Simulation summary

[HSE06] MnAlSi (space group P4/mmm), carriers: holes: smallest eigenvalue of the HSE06 hole effective mass tensor = 1.01 m₀, maximum effective mass of holes over all directions with the HSE06 hybrid functional = 21.26 m₀, assured HSE06 hole DOS effective mass = 2.00 m₀, valence band complexity factor N_v*K* from HSE06 = 3.1, assured valence-band Fermi surface complexity factor N_v*K* from HSE06 = 2.3, minimum vertical separation between the two highest valence bands near the VBM (HSE06) = 0.38 eV
[r²SCAN] V3O4 (space group I4/mmm): calculated bandgap = 0.00 eV
[r²SCAN] ZrB2 (space group Cmmm): mass density = 6.08 g/cm3, energy above the convex hull of competing phases = 33 meV per atom, atomisation energy per atom = 7.05 eV/atom, density of states at the Fermi level = 0.08 per eV per atom [experiment: ZrB2 (P6/mmm): density = 6 g/cm³, cohesive energy = 484.15 kcal/mol (derived from the formation enthalpy)]
[r²SCAN+rVV10] Ag1 In1 Te2 (space group Pna21): mean atomic volume = 33.5 Å³/atom [experiment: Ag1 In1 Te2 (I-42d): volume = 33.02 Å³/atom (diffraction)]
[r²SCAN] Al4 O20 Zn15 (space group I-4): magnetic moment per atom = 0.00 Bohr magnetons per atom
[r²SCAN+rVV10] Tb7HfS12 (space group Pnnm) (remark: 4f moments left out): magnetic moment per atom = 0.00 Bohr magnetons per atom
[r²SCAN] Ge2 Te3 Tl1 (space group Imm2): magnetic moment per atom = 0.00 Bohr magnetons per atom
[r²SCAN+U] Cu3 O8 Ti3 (space group C2/m): mass density = 4.94 g/cm3, energy above the convex hull of competing phases = 35 meV per atom